Simulation summary

ReO3-type tungsten(VI) oxide
functional: r2SCAN meta-GGA
G_H: 136.0 GPa
Young's modulus E in the Hill approximation: 346.6 GPa
elastic tensor component C11: 663.1 GPa
elastic tensor component C12: 51.76 GPa
elastic tensor component C44: 73.55 GPa

α-calcium fluoride
functional: PET-OMAD-S (machine-learned potential)
G_H: 43.43 GPa
Young's modulus E in the Hill approximation: 110.9 GPa
elastic tensor component C11: 164.7 GPa
elastic tensor component C12: 41.74 GPa
elastic tensor component C44: 34.31 GPa
polycrystalline Poisson's ratio ν (Hill average): 0.277
expt.: shear modulus 41.8 GPa (fluorite, isotropic polycrystalline average), Young's modulus 98.6 GPa (298 K, Irtran 3), C11 164.2 GPa (single crystal, 298 K), C12 46.8 GPa, C44 33.83 GPa (single crystal, 300 K), Poisson's ratio 0.28 (fluorite)